DFT results

1. Ba<sub>3</sub>Sb<sub>2</sub>O (Pbam): r²SCAN+rVV10 volume 33.5 Å^3/atom [expt.: volume 33.35 Å³/atom (293 K, diffraction)]
2. Ba<sub>2</sub>FeO<sub>4</sub> (P2<sub>1</sub>/c): r²SCAN+U shifted to the HSE06 gap computed absorption edge offset above E<sub>g</sub> 0.00 eV, direct optical absorption onset E<sub>onset</sub> at 10 μm⁻¹ 2.53 eV, α<sub>dir</sub>(589 nm) 0.00 per μm, photovoltaic efficiency limit of a 0.5 μm film from direct optical transitions 10.3 %
3. CsBaFe<sub>2</sub>Cl<sub>8</sub> (C2/m): hybrid DFT (HSE06) computed electronic band gap 0.00 eV
4. YRh4CuSn2 (R-3m): DFT (r2SCAN) optical absorption per unit volume of a small spherical particle in water between 400 and 700 nm 13 μm²/μm³, optical absorption per unit volume of a small spherical particle in water between 700 and 1350 nm 6.1 μm²/μm³
5. potassium vanadyl phosphate (P2<sub>1</sub>2<sub>1</sub>2<sub>1</sub>): r²SCAN+U elastic constant C<sub>44</sub> 25.4 GPa, elastic constant C<sub>55</sub> 23.1 GPa, elastic constant C<sub>66</sub> 24.0 GPa
6. RbPdHBr<sub>6</sub> (P-1): r²SCAN+rVV10 formation enthalpy -0.66 eV/atom
7. YAg<sub>7</sub>Ga<sub>5</sub> (Imm2): DFT (r2SCAN) plasma frequency 4.35 eV, square root of the mean-square Fermi velocity 6.69 ×10⁵ m/s, ρλ 18.8 ×10⁻¹⁶ Ω m², minimum unscreened plasma frequency 4.19 eV, largest intraband plasma frequency 4.67 eV, product of resistivity and electron mean free path along the most favourable axis 17.3 ×10⁻¹⁶ Ω m²
8. Tb<sub>3</sub>Ru<sub>4</sub>Si<sub>12</sub> (Cmce): DFT (r2SCAN) average Bader charge of Tb 1.62 e, average Bader charge of Ru -1.10 e, average Bader charge of Si -0.04 e
9. KCaAsS<sub>4</sub> (P2<sub>1</sub>/m): r²SCAN+rVV10 shifted to the HSE06 gap long-wavelength limit of the optical refractive index n<sub>∞</sub> 2.12, ε<sub>∞</sub> 4.50, real part of the complex refractive index at 589 nm 2.21, long-wavelength birefringence 0.070, optical anisotropy Δn (589 nm) 0.088, Abbe number 17
10. ammonium dithiocarbamate (Cc): r²SCAN+rVV10 minimum hydrogen–nitrogen bond distance d<sub>min</sub> 1.01 Å, minimum carbon–nitrogen bond distance d<sub>min</sub> 1.33 Å, minimum carbon–sulfur bond distance d<sub>min</sub> 1.71 Å
11. C13H14Cl2SiZr (P-1): r²SCAN+rVV10 hydrostatic pressure coefficient of the energy gap -102 meV/GPa, computed V(dE_g/dV) 1.24 eV, computed hydrostatic deformation potential of the lowest direct gap (dE/d ln V) 1.15 eV, bulk modulus −V(∂P/∂V) 12.1 GPa
12. Hf2N2Te (Immm): DFT (r2SCAN) average electron effective mass 0.46 mₑ
13. LaIrAsO (P4/nmm): DFT (r2SCAN) formation enthalpy -2.05 eV/atom
14. BiSb3Te6 (R-3m): r²SCAN+rVV10 DOS effective mass m<sub>d</sub>* of the conduction band 0.30 mₑ, effective density of states in the conduction band at 300 K 4.1e+18 per cm³, energy separation to the next conduction band 0.11 eV, m<sub>h</sub> 0.14 mₑ, valence band DOS mass 0.14 mₑ, effective DOS N<sub>v</sub> (T = 300 K) 1.3e+18 per cm³
15. Y<sub>6</sub>ZnIn<sub>2</sub> (P-62m): DFT (r2SCAN) average Bader charge of Y 1.20 e, average Bader charge of Zn -2.60 e, average Bader charge of In -2.30 e
16. K4SrSi3O9 (Ama2): DFT (r2SCAN) average Bader charge of K 0.85 e, average Bader charge of Sr 1.65 e, average Bader charge of Si 3.30 e, average Bader charge of O -1.66 e
17. Tl3AgMo2O8 (P-3m1): DFT (r2SCAN) effective hole mass parallel to the ab plane 14 mₑ, m<sub>h</sub>* along c 8.2 mₑ
18. Cs<sub>2</sub>Au<sub>2</sub>SnS<sub>4</sub> (Fddd): r²SCAN+rVV10 mean Cs Bader volume 36.8 Å^3, mean Au Bader volume 28.2 Å^3, mean Sn Bader volume 17.4 Å^3, mean S Bader volume 29.7 Å^3
19. RbNaMoS4 (P21/m): r²SCAN+rVV10 effective hole mass parallel to b 0.67 mₑ, effective mass of holes at 8° to the a-axis 3.5 mₑ, m<sub>h</sub>* (8° from c*) 15 mₑ
20. RbKGeSeS2 (C2/m): r²SCAN+rVV10 K NQCC (absolute value) 1.45 MHz, highest-frequency K NQR line 0.723 MHz, V<sub>zz</sub> at the Ge nucleus -8.75 ×10²¹ V/m², asymmetry parameter of the electric field gradient at Ge 0.78, Ge NQCC (absolute value) 41.4 MHz, highest-frequency Ge NQR line 6.56 MHz
21. ScPd<sub>2</sub>Bi (Fm-3m): DFT (r2SCAN) unscreened plasma energy of the conduction electrons 3.40 eV, ħω of the lowest plasmon 12.27 eV, plasmonic figure of merit −ε′/ε″ at 633 nm 0.39, percentage of solar radiation absorbed by an opaque slab 46 %, visible light transmittance of a 10 nm film 35 %, average interband ε₂ between 800 and 2500 nm 30
22. C<sub>6</sub>H<sub>6</sub>MnO<sub>6</sub>S (Pnma): r²SCAN+rVV10 formation enthalpy -0.79 eV/atom
23. ZrPdAgAl (F-43m): DFT (r2SCAN) volume 17.2 Å^3/atom
24. Rb3AuTe2 (R-3c): r²SCAN+rVV10 V<sub>zz</sub> at the Rb nucleus 3.25 ×10²¹ V/m², asymmetry parameter of the electric field gradient at Rb 0.23, Rb NQCC (absolute value) 10.5 MHz, highest-frequency Rb NQR line 5.29 MHz, V<sub>zz</sub> at the Te nucleus 33.0 ×10²¹ V/m², asymmetry parameter of the electric field gradient at Te 0.00
25. Ca<sub>2</sub>MgAu<sub>3</sub>Zn<sub>4</sub> (P-4m2): DFT (r2SCAN) 5d-projected electron count per Au site in the occupied bands 9.8, occupied Au 5d band center relative to the Fermi level -5.03 eV, 3d-projected electron count per Zn site in the occupied bands 10, occupied Zn 3d band center relative to the Fermi level -7.60 eV
26. ScIr<sub>2</sub>B<sub>2</sub> (I4/mmm): DFT (r2SCAN) spectral position of the reflectivity minimum 520 nm, reflectivity at the bottom of the spectral dip 43 %
27. C<sub>12</sub>H<sub>12</sub>NO<sub>2</sub>P (P2<sub>1</sub>): r²SCAN+rVV10 elastic constant C<sub>11</sub> 43.4 GPa, elastic constant C<sub>12</sub> 1.9 GPa, elastic constant C<sub>13</sub> -1.5 GPa, elastic constant C<sub>22</sub> 27.3 GPa, elastic constant C<sub>23</sub> 4.5 GPa, elastic constant C<sub>33</sub> 27.0 GPa
28. RbLuCuSe<sub>3</sub> (Cmcm): r²SCAN+rVV10 ε<sub>2</sub> at 3 eV excluding the intraband (Drude) term 0.57, ε<sub>2</sub> at 5 eV excluding the intraband (Drude) term 3.5
29. Hf4Ni2Ga5 (P2/m): DFT (r2SCAN) volume 16.8 Å^3/atom
30. La<sub>2</sub>YMnS<sub>5</sub> (Cmc2<sub>1</sub>): DFT (r2SCAN) mean La Bader volume 21.4 Å^3, mean Y Bader volume 14.3 Å^3, mean Mn Bader volume 12.6 Å^3, mean S Bader volume 26.8 Å^3
31. Ti<sub>2</sub>Mn<sub>2</sub>Co<sub>2</sub>GeSi (P-4m2): DFT (r2SCAN) B/G ratio 1.60, longitudinal wave velocity 7.49 km/s, shear-wave speed c<sub>s</sub> 4.37 km/s, Debye sound velocity v<sub>D</sub> 4.85 km/s, T<sub>D</sub> 635 K, minimum lattice thermal conductivity 1.8 W/m·K
32. MgAu<sub>5</sub>As (P4/mmm): DFT (r2SCAN) 5d-projected electron count per Au site in the occupied bands 9.7, occupied Au 5d band center relative to the Fermi level -4.69 eV, 4s-projected electron count per As site in the occupied bands 1.9, occupied As 4s band center relative to the Fermi level -11.15 eV, 4p-projected electron count per As site in the occupied bands 3.8, occupied As 4p band center relative to the Fermi level -4.09 eV